Simulation summary

PdCaP₂O₆ in R3
functional: r2SCAN meta-GGA
remark: without LO-TO splitting
top zone-centre optical mode: 1255 cm^-1

In2AlP2As in P-3m1
functional: optB86b-vdW
cell volume per atom: 20.1 A^3/atom

Co₂WVSb₂ in P4̄m2
functional: PBEsol+DMFT
max. long-lived d moment (PM state): 2.607 μ_B
largest unscreened (instantaneous) d-shell local moment: 2.981 μ_B

ZnBeSe₂ in P4̄m2, ε_[001] = +1%, uniaxial
functional: B1WC
calculated direct band gap: 3.320 eV

Au₄Ti in I4/mmm
functional: DFT (PBEsol)
lowest zone-centre optic mode frequency (negative when imaginary): -34.61 cm^-1

RbAcTe2 in P63/mmc
functional: HSE06 hybrid DFT
calculated direct band gap: 2.993 eV

ScZnGaAl in Pmmm
functional: WC+SOC
electronic density of states near the Fermi level (within about 0.2 eV): 0.306 states/eV per atom
mean Fermi velocity ⟨vF⟩: 7.535 10⁵ m/s

CuIrZr₄ in Cmmm
functional: HSE06 hybrid DFT
Debye temperature (elastic): 327.6 K

ordered Ba₀.₇₅Ca₀.₂₅Se in Pm3̄m
functional: evGW0@r2SCAN
calculated bandgap energy: 3.41 eV

Al₂Ga₃TlAs₆ in P3m1
functional: GFN1-xTB (tight binding)
remark: without LO-TO splitting
top zone-centre optical mode: 338 cm^-1

AlGa₂BP₄ in P3m1
functional: TPSSh
calculated direct band gap: 1.360 eV

HfSeH₂ in Pmn2₁
functional: r2SCAN+SOC
calculated direct band gap: 0.510 eV

Rh₅Pt in P6̄2m
functional: DFT (PBEsol)
formation energy from the elements: 0.04 eV atom⁻¹

B2 InRh, -0.8% (110) biaxial strain
functional: OFR2
cell volume per atom: 16.1 A^3/atom
measured: unstrained InRh (Pm-3m): volume = 16.32 Å³/atom (diffraction)

LaCu2P2 in P-3m1
functional: PET-MAD-S 1.6 (machine-learned potential)
G_VRH: 40.39 GPa
Young's modulus (Voigt–Reuss–Hill average): 105.0 GPa
second-order elastic constant C11: 149.9 GPa
second-order elastic constant C12: 46.39 GPa
second-order elastic constant C13: 56.60 GPa
second-order elastic constant C33: 168.4 GPa

Al₃Ir in P3̄m1
functional: r2SCAN meta-GGA
electronic density of states near the Fermi level (within about 0.2 eV): 0.386 states/eV per atom
isotropically averaged Drude plasma energy: 6.388 eV
bare in-plane plasma frequency ωp,ab: 6.499 eV
unscreened plasma frequency along c: 6.162 eV
directionally averaged resistivity–mean free path product: 10.07 10⁻¹⁶ Ω m²
in-plane ρ0 × λ (⊥ c): 9.802 10⁻¹⁶ Ω m²

SnSrBr₆ in Fm3̄m
functional: r2SCAN meta-GGA
cell volume per atom: 44.9 A^3/atom

ordered Sn₀.₁Ge₀.₃Si₀.₆ in R3m
functional: r2SCAN meta-GGA
cell volume per atom: 22.2 A^3/atom

TiSrN₂ in R3̄m
functional: HSE06 hybrid DFT
calculated bandgap energy: 0.63 eV
measured: TiSrN2 (P4/nmm): band gap = 1.63 eV (polycrystal, optical absorption edge)

NbAu4 in I4/m, -2.4% uniaxial strain along [001]
functional: r2SCAN meta-GGA
⟨ε⊥⟩: 1.089 %

HfCa₅BaO₈ in Immm
functional: HLE17
CBM effective mass: 0.86 m_0

GaLi₃P₂O₈ in C2/m
functional: r2SCAN meta-GGA
calculated bandgap energy: 5.11 eV

SrBa₃Cl₄Br₄ in I4mm
functional: r2SCAN meta-GGA
static dielectric constant κ: 7.6

ordered Sr₀.₂Ca₀.₈S in C2/m
functional: r2SCAN meta-GGA
formation energy from the elements: -2.47 eV atom⁻¹